First-principles data

[r2SCAN] silicon-III: volume per atom = 18 Å3/atom [measured: volume = 18.26 Å³/atom (diffraction)]
[r2SCAN] Ga2Cu2Te3S [C2, #5]: volume per atom = 25 Å3/atom
[r²SCAN+rVV10] Y3Sb2Se [Immm, #71]: volume per atom = 28 Å3/atom
[r2SCAN] AgPd2Mg [Fm-3m, #225]: volume per atom = 16 Å3/atom
[r2SCAN] B2 MoW: volume per atom = 16 Å3/atom
[r2SCAN] chalcopyrite magnesium germanium phosphide: volume per atom = 22 Å3/atom
[r2SCAN] Co3Fe3Si2 [Pmmm, #47]: volume per atom = 11 Å3/atom
[r²SCAN+rVV10] Hg2CdSeS2 [Cmc21]: volume per atom = 26 Å3/atom
[r2SCAN] CoLiGe [P4/nmm, #129]: volume per atom = 15 Å3/atom
[r2SCAN] Ti2ZrS [Cmcm, #63]: volume per atom = 16 Å3/atom
[r²SCAN+U] Ba3VO6 [Cmc21]: volume per atom = 20 Å3/atom
[r2SCAN] Sc23Al40AsO96 [C222]: volume per atom = 10 Å3/atom
[r2SCAN] MgLa2O2Se2 [Ibam, #72]: volume per atom = 22 Å3/atom
[r²SCAN+rVV10] RuSb16Si16Te47 [P1, #1]: volume per atom = 31 Å3/atom
[r2SCAN] Hf30Sc6N24H [P1, #1], NM calculation: volume per atom = 14 Å3/atom
[r2SCAN] CdCu2GeSeS3 [Cm, #8]: volume per atom = 21 Å3/atom
[r²SCAN+rVV10] Zr5S2 [C2/c, #15]: volume per atom = 19 Å3/atom
[r²SCAN+rVV10] PtLu2 [Pnma, #62]: volume per atom = 23 Å3/atom
[r²SCAN+rVV10] Er3NiSn2 [Pnma]: volume per atom = 24 Å3/atom
[r²SCAN+rVV10] InSmO3 [Pnma, #62]: volume per atom = 13 Å3/atom
[r²SCAN+rVV10] TiAgLaO4 [P4/nmm, #129]: volume per atom = 13 Å3/atom [measured: volume = 13.31 Å³/atom (diffraction)]
[r2SCAN] PdPr2BaO5 [P4/mbm, #127]: volume per atom = 15 Å3/atom [measured: volume = 15.03 Å³/atom (diffraction)]
[r2SCAN] ScY2S3 [P-3m1, #164]: volume per atom = 20 Å3/atom
[r²SCAN+rVV10] CuPt3As8 [R-3, #148]: volume per atom = 18 Å3/atom